{"compound": "cubic iron diselenide", "system": "at a temperature of 300 K", "method": "DFT (r2SCAN)", "phononic part of the thermal conductivity [W m⁻¹ K⁻¹]": 20, "isotopically pure lattice thermal conductivity [W m⁻¹ K⁻¹]": 24, "lattice thermal conductivity at a grain size of 100 nm [W m⁻¹ K⁻¹]": 13, "lattice thermal diffusivity [mm²/s]": 8.3, "volumetric specific heat at constant volume [MJ/(m³ K)]": 2.35, "specific-heat-weighted anharmonic phonon linewidth in percent of frequency": 0.25, "lab value": "FeSe2 (Pnnm): thermal conductivity 7.96 W/(m K) (polycrystal, 99.7% dense, 300 K, less the electrons' part, laser flash)"}
{"compound": "BiIrNiO6", "space_group": "P42nm, No. 102", "system": "at a temperature of 300 K", "method": "r2SCAN+U", "a-axis phonon thermal conductivity κph [W m⁻¹ K⁻¹]": 11, "b-direction phonon thermal conductivity kph [W m⁻¹ K⁻¹]": 11, "phonon thermal conductivity parallel to c [W m⁻¹ K⁻¹]": 12}
{"compound": "arsenopyrite-type AsFeSe", "system": "at a temperature of 600 K", "method": "DFT (r2SCAN)", "a-axis phonon thermal conductivity κph [W m⁻¹ K⁻¹]": 12, "b-direction phonon thermal conductivity kph [W m⁻¹ K⁻¹]": 12, "phonon thermal conductivity parallel to c [W m⁻¹ K⁻¹]": 12}
{"compound": "FRhSe", "space_group": "P3m1, No. 156", "system": "at a temperature of 300 K", "method": "r2SCAN+rVV10", "a-axis phonon thermal conductivity κph [W m⁻¹ K⁻¹]": 26, "b-direction phonon thermal conductivity kph [W m⁻¹ K⁻¹]": 26, "phonon thermal conductivity parallel to c [W m⁻¹ K⁻¹]": 3.0}
{"compound": "AsCu2LiS4", "space_group": "I-42m, No. 121", "system": "at a temperature of 300 K", "method": "DFT (r2SCAN)", "phononic part of the thermal conductivity [W m⁻¹ K⁻¹]": 4.8, "isotopically pure lattice thermal conductivity [W m⁻¹ K⁻¹]": 4.8, "lattice thermal conductivity at a grain size of 100 nm [W m⁻¹ K⁻¹]": 2.4, "lattice thermal diffusivity [mm²/s]": 2.4, "volumetric specific heat at constant volume [MJ/(m³ K)]": 1.97, "specific-heat-weighted anharmonic phonon linewidth in percent of frequency": 3.7}
{"compound": "Eu4OBr6", "space_group": "P63mc", "system": "at 300 K", "method": "r2SCAN+rVV10", "a-axis phonon thermal conductivity κph [W m⁻¹ K⁻¹]": 0.66, "b-direction phonon thermal conductivity kph [W m⁻¹ K⁻¹]": 0.66, "phonon thermal conductivity parallel to c [W m⁻¹ K⁻¹]": 0.63}
{"compound": "RbLaF4", "space_group": "Pnma", "system": "at 300 K", "method": "DFT (r2SCAN)", "phononic part of the thermal conductivity [W m⁻¹ K⁻¹]": 2.1, "isotopically pure lattice thermal conductivity [W m⁻¹ K⁻¹]": 2.1, "lattice thermal conductivity at a grain size of 100 nm [W m⁻¹ K⁻¹]": 1.7, "lattice thermal diffusivity [mm²/s]": 0.93, "volumetric specific heat at constant volume [MJ/(m³ K)]": 2.25, "specific-heat-weighted anharmonic phonon linewidth in percent of frequency": 3.9}
{"compound": "KLaNaNbO5", "space_group": "P4/nmm, No. 129", "system": "at a temperature of 300 K", "method": "DFT (r2SCAN)", "phononic part of the thermal conductivity [W m⁻¹ K⁻¹]": 2.8, "isotopically pure lattice thermal conductivity [W m⁻¹ K⁻¹]": 2.8, "lattice thermal conductivity at a grain size of 100 nm [W m⁻¹ K⁻¹]": 2.1, "lattice thermal diffusivity [mm²/s]": 1.3, "volumetric specific heat at constant volume [MJ/(m³ K)]": 2.19, "specific-heat-weighted anharmonic phonon linewidth in percent of frequency": 4.4}
{"compound": "BiCa2OSbSr2", "space_group": "I4mm, No. 107", "system": "at a temperature of 300 K", "method": "r2SCAN+rVV10", "phononic part of the thermal conductivity [W m⁻¹ K⁻¹]": 3.4, "isotopically pure lattice thermal conductivity [W m⁻¹ K⁻¹]": 3.4, "lattice thermal conductivity at a grain size of 100 nm [W m⁻¹ K⁻¹]": 2.2, "lattice thermal diffusivity [mm²/s]": 2.4, "volumetric specific heat at constant volume [MJ/(m³ K)]": 1.41, "specific-heat-weighted anharmonic phonon linewidth in percent of frequency": 2.6}
{"compound": "Al10V", "space_group": "Fd-3m, No. 227", "system": "at a temperature of 300 K", "method": "DFT (r2SCAN)", "remark": "metallic, and in good metals electrons carry most of the heat; the lattice part leaves out scattering by electrons, so may be too high", "phononic part of the thermal conductivity [W m⁻¹ K⁻¹]": 2.1, "isotopically pure lattice thermal conductivity [W m⁻¹ K⁻¹]": 2.1, "lattice thermal conductivity at a grain size of 100 nm [W m⁻¹ K⁻¹]": 1.8, "lattice thermal diffusivity [mm²/s]": 0.99, "volumetric specific heat at constant volume [MJ/(m³ K)]": 2.18, "specific-heat-weighted anharmonic phonon linewidth in percent of frequency": 2.3}
{"compound": "cubic zinc telluride", "system": "at a temperature of 600 K", "method": "r2SCAN+rVV10", "phononic part of the thermal conductivity [W m⁻¹ K⁻¹]": 8.2, "isotopically pure lattice thermal conductivity [W m⁻¹ K⁻¹]": 8.3, "lattice thermal conductivity at a grain size of 100 nm [W m⁻¹ K⁻¹]": 3.9, "lattice thermal diffusivity [mm²/s]": 5.6, "volumetric specific heat at constant volume [MJ/(m³ K)]": 1.46, "specific-heat-weighted anharmonic phonon linewidth in percent of frequency": 3.2}
{"compound": "Sr2ZnAs2", "space_group": "Ibam", "system": "at 300 K", "method": "r2SCAN+rVV10", "a-axis phonon thermal conductivity κph [W m⁻¹ K⁻¹]": 2.2, "b-direction phonon thermal conductivity kph [W m⁻¹ K⁻¹]": 1.9, "phonon thermal conductivity parallel to c [W m⁻¹ K⁻¹]": 2.5}